According to strained cells' levels (r2SCAN, without spin-orbit coupling), orthorhombic ZnSiN2 has an electron deformation potential of 7.2 eV. According to DFT (r2SCAN), chalcopyrite CuGaTe2 in I-42d (temperature: 300) has a c-axis lattice thermal conductivity at room temperature from the Boltzmann transport equation with r2SCAN of 11.87 W m⁻¹ K⁻¹. As measured, it has a thermal conductivity of 7.4 W/(m K) (300 K). According to DFT (r2SCAN), ScHf in P-3m1 (no spin) has a volume per atom of 23 Å^3/atom. According to HSE06+D3, Na3P in P63/mmc has a formation energy from the elements of -0.5 eV/atom. In experiments on it, the formation enthalpy is -32 kcal/mol (Na3As type). According to r2SCAN+rVV10, Ta5W in C2/m has a bulk elastic modulus of 221 GPa. According to DFT (r2SCAN), HfRu3B in Pm-3m has a formation energy from the elements of -0.5 eV/atom. At the DFT (r2SCAN) level, a (10-11) slab of Sr4HfO6 in R-3c shows a specific surface energy of 1.0 J m-2. According to hybrid DFT (HSE06), ZnBeSe2 in I-42d has a computed electronic band gap of 3.6 eV. At the DFT (r2SCAN) level, a (101) slab of ScAsTe in Pnma shows a specific surface energy of 0.5 J m-2. According to r2SCAN+U, MnPa4O10 in I4/m (remark: without scattering by electrons or spins; metallic, and in good metals electrons carry most of the heat; the lattice part leaves out scattering by electrons, so may be too high) has a r2SCAN+U phonon thermal conductivity in the a direction at room temperature from Boltzmann transport theory of 4.88 W m⁻¹ K⁻¹, a b-axis lattice thermal conductivity κl at room temperature from Boltzmann transport theory at the r²SCAN+U level of 4.88 W m⁻¹ K⁻¹, a lattice thermal conductivity along the c axis at room temperature (BTE, r2SCAN+U) of 5.46 W m⁻¹ K⁻¹, a lattice thermal conductivity along the most conductive direction at room temperature (BTE, r2SCAN+U) of 5.46 W m⁻¹ K⁻¹ and a directionally averaged isotopically pure lattice thermal conductivity κ_lat at room temperature from the Boltzmann transport equation with r²SCAN+U of 5.08 W m⁻¹ K⁻¹. According to r2SCAN+rVV10, Sc4O in Cmce has a principal plasma energy ratio ħω_p,mid/ħω_p,max of 0.86, a solar absorptance of a flat surface of 51 %, a visible light transmittance of a film 10 nm thick of 34 %, a plasmonic quality factor −ε1/ε2 at 633 nm of 0.00, a reflectance at 633 nm of 49 % and a reflectance contrast between polarisations at 633 nm of 6 points. According to DFT (r2SCAN), orthorhombic Cu2CdGeS4 has a formation energy from the elements of -0.5 eV/atom. At the hybrid DFT (HSE06) level, KLa2NbO6 in P21/c shows a magnetic moment per atom of 0.0 Bohr magnetons per atom. At the r2SCAN+rVV10 level, Sc2TeSe2 in Fddd shows a magnetic moment per atom of 0.0 Bohr magnetons per atom. According to DFT (r2SCAN), a (11-21) slab of NdCu4Be in P-6m2 has a work function of 3.6 eV. At the strained cells' levels (r2SCAN, without spin-orbit coupling) level, NaNiIO6 in P312 shows a valence-band deformation potential of 0.4 eV. At the DFT (r2SCAN) level, a (010) slab of BaMg2S3 in Immm shows a specific surface energy of 0.5 J m-2. According to r2SCAN+rVV10, the (110) surface of RbInTe2 in I4/mcm has a valence band maximum below the vacuum level of 3.4 eV. According to DFT (r2SCAN), BaMn6O12 in C2/m has a mass density of 5.25 g/cm^3, an E_hull (compound itself excluded from the hull) of -7 meV per atom and a cohesion energy of 5.16 eV/atom. According to DFT (r2SCAN), a (103) slab of GdCo4B4 in P42/nmc has a work function of 4.1 eV. At the the Boltzmann equation for a metal (on r2SCAN's electron-phonon coupling, with PBEsol's spin-orbit correction) level, CaZr2Ir2 in I4/mmm (spin-orbit: if heavy) shows a phonon-limited electrical resistivity at room temperature of 40.62 μΩ cm, a lowest principal value of ρe-ph at room temperature from r2SCAN with any correction for spin-orbit interaction of 28.20 μΩ cm, a maximum-to-minimum directional resistivity ratio from r2SCAN with any spin-orbit coupling correction of 12.08, an electron MFP at room temperature (r²SCAN, incl. SOC correction if any) of 4.7 nm, a τ_Drude (300 K, r2SCAN, SOC-corrected where applicable) of 10.5 fs and an electrical resistivity of a square nanowire 8 nm wide at room temperature (r2SCAN, with any SOC correction) of 37.6 μΩ cm. At the DFT (r2SCAN) level, CaCr4C4 in I4/m shows a mass density of 5.06 g/cm^3, an E_hull (compound itself excluded from the hull) of 11 meV per atom, a cohesion energy of 5.24 eV/atom and a D(EF) of 0.36 per eV per atom. According to DFT (r2SCAN), HfVO4 in C2/m has a mass density of 6.27 g/cm^3, an E_hull (compound itself excluded from the hull) of 59 meV per atom and a cohesion energy of 6.89 eV/atom. At the r2SCAN, without spin-orbit coupling, over all directions level, cubic perovskite BaSiO3 shows an electron band mass of 0.26 m_0.